| Crystal | Space group | Case | Theory | Remark | Result | experiment |
|---|---|---|---|---|---|---|
| γ-PbGe₄O₉ | - | - | DFT-r2SCAN | - | a 7.364 Å; cell length b 11.50 Å; unit-cell parameter c 4.662 Å; density ρ 5.951 g cm⁻³; ⟨dNN⟩ 1.811 Å; lattice parameter β (conventional cell) 114.9 degrees | a = 7.328, b = 11.447 Å (diffraction structure determination, on the paper's own axes); PbGe4O9 (otjisumeite): density 5.77 g/cm³ (single crystal, calculated from X-ray cell) |
| Ti5Pb | Cmmm | -0.5% biaxial strain in the (001) plane | DFT-r2SCAN | - | a 4.078 Å; cell length b 13.17 Å; unit-cell parameter c 4.060 Å; density ρ 6.802 g cm⁻³; ⟨dNN⟩ 2.853 Å; min. Ti–1NN distance 2.836 Å | - |
| MgSc₂S₄ | Fd3̄m | - | DFT-PBEsol | - | a 10.58 Å; density ρ 2.717 g cm⁻³; ⟨dNN⟩ 2.474 Å; min. Sc–1NN distance 2.564 Å; maximum distance from Sc to its first-shell neighbors 2.564 Å | a = 10.627 Å (diffraction) |
| Mn₃Al₂B₂ | Cmmm | no spin | DFT-PBEsol | - | a 2.873 Å; cell length b 16.71 Å; unit-cell parameter c 2.833 Å; density ρ 5.870 g cm⁻³; ⟨dNN⟩ 2.105 Å | - |
| Nb₃Ru₄Ti | I4/mmm | - | DFT-r2SCAN | - | a 4.331 Å; unit-cell parameter c 13.18 Å; density ρ 9.820 g cm⁻³; ⟨dNN⟩ 2.687 Å | - |
| NbMo₃SSe₇ | P3m1 | -1.6% biaxial strain in the (0001) plane | r²SCAN+rVV10 | - | a 3.274 Å; unit-cell parameter c 26.06 Å; density ρ 6.628 g cm⁻³; ⟨dNN⟩ 2.515 Å; min. Nb–1NN distance 2.562 Å; maximum distance from Nb to its first-shell neighbors 2.564 Å | - |
| Mn₂Cu₃CoO₆ | C2/m | - | PBE+U | - | a 5.603 Å; cell length b 2.964 Å; unit-cell parameter c 17.16 Å; lattice parameter β (conventional cell) 94.20 degrees | - |
| LiH₃N₃C₃Se₃Cl | R3m | at 8 GPa | HSE06+D3 | - | a 8.508 Å; unit-cell parameter c 9.506 Å; density ρ 3.013 g cm⁻³; ⟨dNN⟩ 1.392 Å; min. H–1NN distance 1.019 Å; maximum distance from H to its first-shell neighbors 1.019 Å | - |
| C₇H₅NS₅ | P1̄ | -1.5% uniaxial strain along [100] | r²SCAN+D3(BJ) | - | a 3.942 Å; cell length b 10.28 Å; unit-cell parameter c 12.14 Å; density ρ 1.786 g cm⁻³; ⟨dNN⟩ 1.340 Å; min. S–1NN distance 1.352 Å | - |
| C12H16Cl2AuN4O2 | P-1 | - | r²SCAN+D3(BJ) | - | a 3.792 Å; cell length b 7.926 Å; unit-cell parameter c 12.43 Å; density ρ 2.321 g cm⁻³; ⟨dNN⟩ 1.243 Å; min. Cl–1NN distance 2.520 Å | - |
| Hf2STe3 | C2/m | +2% biaxial strain in the (100) plane | r²SCAN+D3(BJ) | - | a 17.53 Å; cell length b 3.959 Å; unit-cell parameter c 13.65 Å; density ρ 6.892 g cm⁻³; ⟨dNN⟩ 2.705 Å; min. Hf–1NN distance 2.533 Å | - |
| LaPtAlO₆ | P312 | - | DFT-r2SCAN | - | a 5.075 Å; unit-cell parameter c 5.214 Å; density ρ 6.525 g cm⁻³; ⟨dNN⟩ 1.962 Å | - |
| B2 VRu | - | - | DFT-r2SCAN | - | a 2.986 Å; density ρ 9.479 g cm⁻³; ⟨dNN⟩ 2.586 Å; min. Ru–1NN distance 2.586 Å; maximum distance from Ru to its first-shell neighbors 2.586 Å | a = 3 Å (diffraction) |
| C10H6Se2 | P-1 | - | HSE06+D3 | - | a 5.730 Å; cell length b 7.945 Å; unit-cell parameter c 10.00 Å; density ρ 2.145 g cm⁻³; ⟨dNN⟩ 1.237 Å; min. Se–1NN distance 1.869 Å | - |
| Ca2FeO3Br | P4/nmm | - | r²SCAN+D3(BJ) | not the ground state | a 3.825 Å; unit-cell parameter c 14.68 Å; density ρ 4.080 g cm⁻³; ⟨dNN⟩ 2.187 Å | a = 3.844, c = 14.178 Å |
| Mg₂Sn₂SbPAs₂ | P1 | - | DFT-HSE06 | - | a 6.145 Å; cell length b 6.155 Å; unit-cell parameter c 12.01 Å; density ρ 4.304 g cm⁻³; ⟨dNN⟩ 2.605 Å | - |
| Al₅B₂P₂As₅ | R3m | - | DFT-r2SCAN | - | a 3.799 Å; unit-cell parameter c 65.88 Å; density ρ 3.587 g cm⁻³; ⟨dNN⟩ 2.279 Å; min. P–1NN distance 2.272 Å; maximum distance from P to its first-shell neighbors 2.368 Å | - |
| Lu2Cr2C3 | C2/m | - | DFT-r2SCAN | - | a 10.44 Å; cell length b 3.270 Å; unit-cell parameter c 5.436 Å; density ρ 9.147 g cm⁻³; ⟨dNN⟩ 2.047 Å; lattice parameter β (conventional cell) 106.5 degrees | - |
| TaGe | P2₁3 | - | DFT-r2SCAN | - | a 5.111 Å; density ρ 12.62 g cm⁻³; ⟨dNN⟩ 2.589 Å; smallest separation between any tantalum atom and another atom 2.589 Å | - |
| Sr₂TaO₄ | I4/mmm | - | DFT-r2SCAN | - | a 4.024 Å; unit-cell parameter c 12.65 Å; density ρ 6.811 g cm⁻³; ⟨dNN⟩ 2.142 Å; min. O–1NN distance 2.012 Å; maximum distance from O to its first-shell neighbors 2.051 Å | - |
| In3Al2As2Sb3 | R3m | - | DFT-r2SCAN | - | a 4.384 Å; unit-cell parameter c 54.20 Å; density ρ 5.045 g cm⁻³; ⟨dNN⟩ 2.662 Å | - |
| Rb₂ZnSnTe₄ | I4̄2m | - | DFT-HSE06 | - | a 8.953 Å; unit-cell parameter c 7.258 Å; density ρ 4.940 g cm⁻³; ⟨dNN⟩ 2.958 Å; min. Sn–1NN distance 2.764 Å; maximum distance from Sn to its first-shell neighbors 2.764 Å | - |
| SeBr3 | Cm | at 3 GPa | HSE06+D3 | - | a 6.377 Å; cell length b 10.85 Å; unit-cell parameter c 6.726 Å; density ρ 4.835 g cm⁻³; ⟨dNN⟩ 2.445 Å; min. Br–1NN distance 2.361 Å | - |
| CrS₂ | Fmm2 | - | rev-vdW-DF2 | - | a 3.034 Å; cell length b 12.25 Å; unit-cell parameter c 5.232 Å; density ρ 3.966 g cm⁻³; ⟨dNN⟩ 2.281 Å | - |